Simulation summary

Calculations on Fe substituting for Cu in NiCuAl2 in Cm (25% Fe) with PW91 yield a density of states within about 0.4 eV of the Fermi energy of 0.350 states/eV per atom, a spin polarisation near the Fermi level of -13.34 %, a cell spin magnetic moment of 0.989 Bohr magnetons and a highest spin magnetic moment among all atomic sites of 1.181 Bohr magnetons.

With PBEsol, we obtain for Nb replacing Mo (Nb_Mo) in molybdenum mononitride in Amm2 (doped at 1 in 16, biaxially strained by -3% in the (10-10) plane) an a-axis length of 2.741 Å, a b of 2.759 Å, a unit cell dimension c of 5.049 Å, a mean dopant-site bond length (CN = 6) of 2.142 Å and a volume change per atom of 0.301 %.

Calculations on In substituting for Al in V2AlC MAX phase in P63/mmc (1 in 8) with r2SCAN yield a substitutional energy of 0.9 eV.

With PBEsol, we obtain for ordered In0.5Ga0.5As0.5Sb0.5 (11-20) in R3m (6.5 Å slab) an ionization potential (IP) of 4.8 eV.

Calculations on N replacing C (N_C) (site 3 of 5) in silicon carbide in P3m1 (substitution level 1/20) with PET-OMat-S (machine-learned potential) yield a substitutional energy of -1.2 eV.

Calculations on BaCd2SbBi in P3m1 with SevenNet-l3i5 (machine-learned potential) yield a bulk modulus K of 28 GPa.

Calculations on Ag replacing Mn (Ag_Mn) in manganese titanate in R3c (substitution level 1/8) with rev-vdW-DF2 yield a cell spin magnetic moment of 4 Bohr magnetons and a highest spin magnetic moment among all atomic sites of 4.151 Bohr magnetons.

Calculations on ordered Sn0.2Ge0.4Si0.4 in Cm with r2SCAN yield a ΔE_f of 0.1 eV per atom.

With revPBE, we obtain for a (111) thin film of strontium fluoride (around 10 angstroms thick, outermost fluorine swapped out for hydrogen) an ionization potential (IP) of 5.5 eV.

Calculations on alpha-sodium disulfide with PBEsol yield a calculated band-gap energy of 0.7 eV.

With PBE, we obtain for niobium pentoxide in C2/m (remark: doubtful) a nearest-neighbor distance averaged over all atoms of 1.864 Å, an a-axis length of 8.522 Å, a unit cell dimension c of 5.774 Å and a β (conventional cell) of 129.9 deg.

Calculations on Si8GeCSn6 in Amm2 with GFN1-xTB (tight binding) yield a Hill-averaged shear modulus G_H of 17.24 GPa, a VRH Young's modulus of 48.22 GPa, a highest phonon frequency at q = 0 for the cell used in the calculation of 653.8 1/cm and an alloy formation enthalpy from the Pmm2 parent compounds Si4GeSn3 and Si4CSn3 of -17.46 meV per atom.

Calculations on ordered Cs0.5K0.5HF2 in I422 with PBEsol yield an average high-frequency dielectric constant of 2.039.

With PBEsol, we obtain for Ba2Sr2Mg2P3Cl3 in Cm a mean atomic volume of 30 A^3/atom.

Calculations on ordered Zr0.5Ti0.5O2 in P2/c with PBEsol yield a mean atomic volume of 13 A^3/atom.

Calculations on β-copper(I) chloride with PET-OMAD-S (machine-learned potential) yield a mean atomic volume of 18 A^3/atom. Measurements on it find a volume of 21.25 Å³/atom (diffraction).

Calculations on L12 TiNi3 with LDA yield a density of states within about 0.2 eV of the Fermi energy of 0.524 states/eV per atom and a mean Fermi velocity ⟨v_F⟩ of 1.834 10⁵ m/s.

With SevenNet-l3i5 (machine-learned potential), we obtain for gold a mean atomic volume of 18 A^3/atom. In experiments on it, the volume is 16.88 Å³/atom (293 K, diffraction).

With PBE, we obtain for CoNi2Si6 (11-20) in P-3m1 (7.6 Å slab) a workfunction of 4.9 eV.

With r2SCAN, we obtain for In2GaAsSb2 (010) in Imm2 (19.9 Å slab) a nearest-neighbor distance averaged over all atoms of 2.629 Å, a geometric slab thickness excluding atomic radii of 18.13 Å and a shortest interatomic distance d_min of 2.563 Å.

Calculations on the (001) surface of Ta2NbSi6 in C222 (13.2 Å film) with r²SCAN+rVV10 yield a workfunction of 4.3 eV.

Calculations on In3AsSb2 (100) in I-4m2 (9.0 Å slab) with WC yield an ionization potential (IP) of 4.5 eV.

With PBEsol, we obtain for ordered Sn0.5Si0.25Ge0.25O2 in Immm a m_h* (harmonic average over directions) of 1.342 m_0, a Hill-averaged shear modulus G_H of 114.5 GPa, a VRH Young's modulus of 293.6 GPa, a highest phonon frequency at q = 0 for the cell used in the calculation of 800.4 1/cm, an alloy formation enthalpy from the Cmmm parent compounds SnGeO4 and SnSiO4 of 2.640 meV per atom and a polycrystalline Poisson's ratio ν (Hill average) of 0.282.

With PBE, we obtain for epsilon-iron monosilicide (001) in P213 (6.7 Å slab) (remark: doubtful) a nearest-neighbor distance averaged over all atoms of 2.312 Å, a geometric slab thickness excluding atomic radii of 5.198 Å and a shortest interatomic distance d_min of 2.301 Å.

With HSE06, we obtain for zinc blende indium nitride (110) (7.1 Å slab) a conduction band minimum below the vacuum level of 4.5 eV. In experiments on InN (P63mc), the electron affinity is 5.7 eV.

Calculations on a neutral C-site vacancy (V_C) (site 5 of 6) in MoSi2C3 in P3m1 (48-atom supercell, elemental reference states) with PET-OMat-S (machine-learned potential) yield an E_form of -0.1 eV.

With LDA, we obtain for a sheet of WS2 in P63/mmc (4 layers) an electron effective mass of 0.54 m_0.

With PBEsol+D3, we obtain for a neutral Ge-on-Zn antisite (Ge_Zn) (site 2 of 2) in ordered ZnGe0.5Si0.5N2 in Pc (32-atom supercell, elemental reference states) (remark: doubtful: it includes the strain energy of another functional's geometry) an E_form of 3.1 eV.

With LDA, we obtain for the (110) surface of bcc Fe in Im-3m (3.9 Å film) a workfunction of 5.2 eV. Experimentally, it has a work function of 5.12 eV ((110) face).

With PBEsol, we obtain for indium antimonide (110) (7.0 Å slab) an ionization potential (IP) of 4.6 eV. As measured, the (110) surface of InSb (F-43m) has an ionisation energy of 4.84 eV (single crystal, (110) face, 1x1 surface).

With PET-MAD-S 1.6 (machine-learned potential), we obtain for Na3HF2 (001) in C2/m (6.3 Å slab) a surface energy per unit area of 0.5 J m-2.

With PBEsol, we obtain for orthorhombic lanthanum indate in Pnma a mean atomic volume of 14 A^3/atom. Experiment gives it a volume of 13.97 Å³/atom (295 K, diffraction).